Simulation summary

1. rhombohedral lutetium iron chromium oxide (LuFeCrO₄) (R3m, no. 160): MS2 magnetization M 1.1 Bohr magnetons per atom
2. hexagonal yttrium iron gallium germanide (YFe₆GaGe₅) (P6mm, no. 183): PBE magnetization M 0.0 Bohr magnetons per atom
3. MnSi2O5 (C2/c), spins ferromagnetic: PBEsol+U magnetization M 0.6 Bohr magnetons per atom
4. orthorhombic C1 Cr1 N2 Nb2 (Immm, no. 71), +3.6% (001) biaxial strain: PBE magnetization M 0.4 Bohr magnetons per atom
5. rhombohedral Co₂CuAl₂ intermetallic (R3̄m, no. 166), -3.6% (0001) biaxial strain: PBE (remark: doubtful) magnetization M 0.5 Bohr magnetons per atom
6. rhombohedral iron cobalt telluride (FeCo₃Te₈) (R3̄, no. 148): PBE+U magnetization M 0.4 Bohr magnetons per atom
7. cubic lithium strontium titanium hydride (LiSrTiH₆) (F4̄3m, no. 216), under uniaxial strain of -3% in the [111] direction, other dimensions fixed: AM05 magnetization M 0.1 Bohr magnetons per atom
8. tetragonal lanthanum titanium aluminum oxide (La₃TiAl₂O₉) (P4/mmm, no. 123): PBEsol magnetization M 0.0 Bohr magnetons per atom
9. cubic manganese aluminum carbide (Mn₃AlC) (Pm3̄m, no. 221), at p = 10 GPa: PBEsol magnetization M 0.7 Bohr magnetons per atom; vs experiment: Mn3AlC (Pm-3m) at ambient pressure: saturation moment per atom = 0.726 μB (powder, 77 K, Faraday balance)
10. tetragonal YCo₉In₂ intermetallic (P4/mbm, no. 127): PBE magnetization M 1.0 Bohr magnetons per atom
11. monoclinic manganese iron germanide (MnFeGe₂) (P2₁, no. 4), ε_[100] = +0.8%, uniaxial: r2SCAN magnetization M 1.1 Bohr magnetons per atom
12. Eu3MnTa2O9 (P-3m1): PBE+U magnetization M 1.1 Bohr magnetons per atom
13. cubic Ni₂ReSn intermetallic (Fm3̄m, no. 225): WC magnetization M 0.3 Bohr magnetons per atom
14. rhombohedral cadmium manganese sulfide (Cd₄MnS₅) (R3m, no. 160), -3% (0001) biaxial strain: LDA+U magnetization M 0.5 Bohr magnetons per atom
15. monoclinic vanadium tin selenide (VSnSe₄) (P2/m, no. 10): LDA magnetization M 0.1 Bohr magnetons per atom
16. orthorhombic Co₃Cu₃Ni₂ intermetallic (Pmm2, no. 25), in the Co₃Pd₃Ni₂ lattice: LDA magnetization M 0.7 Bohr magnetons per atom